{"formula": "Os", "sg": "P63/mmc", "xc": "SCAN", "volume [Å³ per atom]": 13.7, "experimental value": "volume = 13.98 Å³/atom (diffraction)"}
{"formula": "α-Ta2C", "sg": "P-3m1", "xc": "vdW-DF-cx", "formation energy [eV per atom]": -0.67, "experimental value": "formation enthalpy = -197.5 kJ/mol (298 K)"}
{"formula": "chalcopyrite AgInTe₂", "xc": "BEEF-vdW", "theoretical least direct gap [eV]": 0.06, "experimental value": "smallest direct gap = 1.12 eV (300 K, absorption)"}
{"formula": "GdScO₃", "sg": "Pnma, No. 62", "xc": "DFT (PBE)", "static dielectric constant": 31.3, "experimental value": "static permittivity = 23.8 (capacitance at room temperature)"}